First-principles data

Calculations on BaCu$_{2}$F$_{8}$ [I422] with DD-r2SCANH with spin-orbit coupling yield a DD-r²SCANH E$_{g}$(min. direct) − E$_{g}$(fundamental) of 0.04 eV.
With r2SCAN meta-GGA, we obtain for KMn$_{2}$PS [I4mm] a net magnetization of 0.0 μB/atom.
With DFT (PBEsol), we obtain for EuLuO$_{2}$(OH)$_{2}$ [P2$_{1}$/m] a Hubbard-I promotion energy of an f electron into empty conduction states of 7.9 eV.
Calculations on K$_{4}$Ni$_{3}$O$_{7}$ [C2] with r2SCAN+U yield a largest atomic magnetic moment of 0.81 μ_B, a μ_0M_s of 0.00 T and an energy by which FM order is favored over the best competing order of -7.5 meV per magnetic atom.
In experiments on TlCuThSe3 (Cmcm), the volume is 26.79 Å³/atom (100 K, diffraction). Calculations on TlCuThSe$_{3}$ [Cmcm] with HSE06 hybrid DFT yield a volume of 28 Å3/atom.
Measurements on Ta2Si (I4/mcm) find a density of 13.54 g/cm³ (tetragonal, X-ray density). With r2SCAN meta-GGA, we obtain for ditantalum silicide (Ta$_{2}$Si) [I4/mcm] a ρ of 13.49 g/cm³, a formation energy ΔE$_{cp}$ relative to the most competing phases of -4 meV/atom, a cohesion energy of 7.47 eV per atom and a N(E$_{F}$) of 0.47 per eV per atom.
Calculations on NO3Br [P21/m] with r2SCAN+D4 yield a computed energy band gap of 2.7 eV.
Calculations on ThMgAl [I4/mmm] (no spin) with r2SCAN meta-GGA yield a ρ of 6.21 g/cm³, a cohesion energy of 3.97 eV per atom and a N(E$_{F}$) of 0.744 per eV per atom.
Calculations on NaNbV$_{2}$O$_{6}$ [C2/m] with r2SCAN+U yield a ρ of 4.35 g/cm³ and a formation energy ΔE$_{cp}$ relative to the most competing phases of 44 meV/atom.
Calculations on OsCl4 [Cmmm] with r2SCAN meta-GGA yield a largest atomic magnetic moment of 1.06 μ_B, a μ_0M_s of 0.00 T and an energy by which FM order is favored over the best competing order of -7 meV per magnetic atom.
With HSE06 hybrid DFT, we obtain for Pb$_{2}$GaCl$_{7}$ [Cmc2$_{1}$] a computed minimum direct band gap of 4.86 eV.
With r2SCAN+rVV10, we obtain for VO2F [Cmcm] a volume of 12 Å3/atom.